Simulation summary

monoclinic Cu₃SeSCl₂ (space group C2, monoclinic) | DFT (r2SCAN) | density 4.163 g/cm3 | mean nearest-neighbour (NN) spacing 2.226 Å | a 11.85 Å | unit-cell parameter b 8.413 Å | unit-cell edge length c 8.400 Å | conventional-cell β 134.8 deg
monoclinic Pd₇Sn₄Pb₄ (space group Pm, monoclinic) | DFT (r2SCAN) | density 10.66 g/cm3 | mean nearest-neighbour (NN) spacing 2.753 Å | a 5.703 Å | unit-cell parameter b 4.243 Å | unit-cell edge length c 13.49 Å | conventional-cell β 102.2 deg
YbGd2In3 (space group P-3m1) | DFT-PBEsol | density 8.830 g/cm3 | mean nearest-neighbour (NN) spacing 3.226 Å | a 5.280 Å | unit-cell edge length c 6.481 Å | average distance between Yb and its 8 nearest neighbours 3.238 Å | average distance between Gd and its 8 nearest neighbours 3.235 Å
monoclinic germanium telluride (space group C2/m, monoclinic) | rVV10 | density 5.135 g/cm3 | mean nearest-neighbour (NN) spacing 2.634 Å | average distance between Ge and its 4 nearest neighbours 2.640 Å [observed: GeTe (R3m): density 6.2 g/cm³ (approximate)]
orthorhombic Zr₄AlIn (space group Amm2, orthorhombic) | DFT (r2SCAN) | density 6.524 g/cm3 | mean nearest-neighbour (NN) spacing 2.881 Å | average distance between In and its 11 nearest neighbours 3.113 Å | average distance between Al and its 11 nearest neighbours 3.086 Å
FePtMn6 (space group P-6m2) | DFT-PBEsol | density 11.09 g/cm3 | mean nearest-neighbour (NN) spacing 2.410 Å | a 5.038 Å | unit-cell edge length c 3.955 Å | average distance between Mn and its 12 nearest neighbours 2.481 Å
Cs2CeIBr5 (space group Cm) | DFT (r2SCAN) | density 4.284 g/cm3 | mean nearest-neighbour (NN) spacing 3.058 Å | a 13.94 Å | unit-cell parameter b 7.947 Å | unit-cell edge length c 6.523 Å | conventional-cell β 90.76 deg
orthorhombic Ca₂Zn₂CuAl (space group Cmcm, orthorhombic) | DFT (r2SCAN) | density 4.339 g/cm3 | mean nearest-neighbour (NN) spacing 2.832 Å | a 5.529 Å | unit-cell parameter b 9.588 Å | unit-cell edge length c 8.705 Å | average distance between Zn and its 12 nearest neighbours 2.971 Å
hexagonal ScGaO₃ (space group P6₃cm, hexagonal) | hybrid DFT (HSE06) | density 4.951 g/cm3 | mean nearest-neighbour (NN) spacing 1.963 Å | a 5.728 Å | unit-cell edge length c 11.52 Å | average distance between Sc and its 7 nearest neighbours 2.194 Å
V2Fe3Pt3 (space group C222) | DFT-PBEsol (remark: doubtful) | density 13.67 g/cm3 | mean nearest-neighbour (NN) spacing 2.568 Å | a 5.275 Å | unit-cell parameter b 7.452 Å | unit-cell edge length c 5.281 Å | average distance between Pt and its 12 nearest neighbours 2.645 Å
Ni5S5O3 (space group Cm) | DFT (r2SCAN) | density 4.870 g/cm3 | mean nearest-neighbour (NN) spacing 2.021 Å | a 10.34 Å | unit-cell parameter b 6.247 Å | unit-cell edge length c 5.312 Å | conventional-cell β 94.25 deg
monoclinic Ag₃Hg₂In₃Te₄Se₄ (space group P2, monoclinic) | DFT (r2SCAN) | density 6.279 g/cm3 | mean nearest-neighbour (NN) spacing 2.689 Å | a 6.327 Å | unit-cell parameter b 12.42 Å | unit-cell edge length c 6.382 Å | conventional-cell β 90.04 deg
TiSn2S2SeTe3 (space group P1) | r2SCAN+D3(BJ) | density 5.445 g/cm3 | mean nearest-neighbour (NN) spacing 2.618 Å | a 6.641 Å | unit-cell parameter b 6.650 Å | unit-cell edge length c 7.473 Å | average distance between Ti and its 6 nearest neighbours 2.648 Å
NaAg3Al2B2S8 (space group C2) | DFT-PBEsol | density 3.809 g/cm3 | mean nearest-neighbour (NN) spacing 2.125 Å | a 7.856 Å | unit-cell parameter b 9.585 Å | unit-cell edge length c 7.858 Å | conventional-cell β 90.02 deg
Cd2ZnSeSTe (space group Cm) | DFT-PBEsol | density 5.432 g/cm3 | mean nearest-neighbour (NN) spacing 2.536 Å | a 22.22 Å | unit-cell parameter b 4.218 Å | unit-cell edge length c 7.303 Å | conventional-cell β 109.1 deg
triclinic Zr₈OsRu (space group P-1, triclinic) | DFT (r2SCAN) | density 8.164 g/cm3 | mean nearest-neighbour (NN) spacing 2.824 Å | a 5.840 Å | unit-cell parameter b 5.840 Å | unit-cell edge length c 6.622 Å | average distance between Ru and its 8 nearest neighbours 2.826 Å
tetragonal CaB₂C₂ (space group I4/mcm, tetragonal) | hybrid DFT (HSE06) | density 2.686 g/cm3 | mean nearest-neighbour (NN) spacing 1.766 Å | a 5.338 Å | unit-cell edge length c 7.439 Å | average distance between Ca and its 16 nearest neighbours 2.758 Å [observed: a = 5.373, c = 7.415 Å (X-ray powder diffraction)]
orthorhombic Nb₅VIrAu (space group Pmm2, orthorhombic) | DFT (r2SCAN) | density 11.16 g/cm3 | mean nearest-neighbour (NN) spacing 2.590 Å | a 5.135 Å | unit-cell parameter b 5.136 Å | unit-cell edge length c 5.104 Å | average distance between V and its 14 nearest neighbours 2.972 Å
TaNbCSe2 (space group Cm) | r2SCAN+D3(BJ) | density 8.519 g/cm3 | mean nearest-neighbour (NN) spacing 2.377 Å | a 5.755 Å | unit-cell parameter b 9.963 Å | unit-cell edge length c 9.255 Å | conventional-cell β 102.0 deg
V2MnSn3Si3 (space group C2) | DFT-PBEsol | density 7.096 g/cm3 | mean nearest-neighbour (NN) spacing 2.638 Å | a 4.841 Å | unit-cell parameter b 8.446 Å | unit-cell edge length c 6.836 Å | conventional-cell β 90.42 deg
cubic RhPS (space group P2₁3, cubic) | hybrid DFT (HSE06) | density 6.209 g/cm3 | mean nearest-neighbour (NN) spacing 2.201 Å | a 5.620 Å | average distance between P and its 4 nearest neighbours 2.284 Å [observed: RhPS (pyrite type): density 6.14 g/cm³ (298 K, X-ray density)]
Ag3PdZn2Si4 (space group C2) | DFT (r2SCAN) | density 6.445 g/cm3 | mean nearest-neighbour (NN) spacing 2.464 Å | a 9.473 Å | unit-cell parameter b 7.042 Å | unit-cell edge length c 5.552 Å | conventional-cell β 110.5 deg
monoclinic CsRbSrSn₂S₄ (space group Cm, monoclinic) | hybrid DFT (HSE06) | density 3.878 g/cm3 | mean nearest-neighbour (NN) spacing 2.774 Å | a 17.97 Å | unit-cell parameter b 4.146 Å | unit-cell edge length c 8.680 Å | conventional-cell β 117.2 deg
monoclinic In₂Al₅GaTe₂Se₂S₄ (space group Cm, monoclinic) | HSE06+D3 | density 3.881 g/cm3 | mean nearest-neighbour (NN) spacing 2.454 Å | a 34.12 Å | unit-cell parameter b 3.795 Å | unit-cell edge length c 6.540 Å | conventional-cell β 99.69 deg